Crystal & Space group & Theory & Electronic permittivity & observed \\
\hline
spinel ZnGa2O4 & Fd-3m & r²SCAN+D3 & 3.83 & electronic permittivity 3.78 (single crystal, infrared ellipsometry) \\